{"formula": "ScGe₂TaO₆", "sg": "Amm2, orthorhombic", "xc": "PET-OMAD-S (machine-learned potential)", "V/N [Å3/atom]": 13.2}
{"formula": "Ba4Cd4SiGe3", "sg": "I4mm", "xc": "HSE06", "V/N [Å3/atom]": 29.1}
{"formula": "MoAl5", "sg": "P-62m", "xc": "r2SCAN+rVV10", "V/N [Å3/atom]": 15.2, "observed": "MoAl5 (R-3c): volume = 15.47 Å³/atom (diffraction)"}
{"formula": "CdAgAu₂", "sg": "P4/mmm, tetragonal", "xc": "r²SCAN", "V/N [Å3/atom]": 18.1}
{"formula": "ZnLi3", "sg": "Pm-3m", "xc": "LDA", "V/N [Å3/atom]": 15.1}
{"formula": "InCu", "sg": "P6₃/mmc, hexagonal", "case": "under uniaxial strain of +3% in the [11̄00] direction", "xc": "r2SCAN+D3(BJ)", "V/N [Å3/atom]": 18.3}
{"formula": "YHgOSe", "sg": "C2, monoclinic", "xc": "LDA", "V/N [Å3/atom]": 19.7}
{"formula": "AuAgPd₂", "sg": "P2/m, monoclinic", "xc": "SevenNet-l3i5 (machine-learned potential)", "V/N [Å3/atom]": 16.6}
{"formula": "TiPtAg", "sg": "I4mm", "xc": "GGA-PBEsol", "V/N [Å3/atom]": 15.8}
{"formula": "Cu4TiTe4", "sg": "I-42m", "case": "at 2 GPa", "xc": "GGA-PBEsol", "V/N [Å3/atom]": 22.3}
{"formula": "rock-salt CdO", "case": "under biaxial strain of +2.4% in the (001) plane", "xc": "HSE06", "V/N [Å3/atom]": 13.3, "observed": "unstrained CdO (Fm-3m): volume = 12.95 Å³/atom (diffraction)"}
{"formula": "Ag₂LaAl", "sg": "R3̄m, rhombohedral", "xc": "r²SCAN", "V/N [Å3/atom]": 22.9}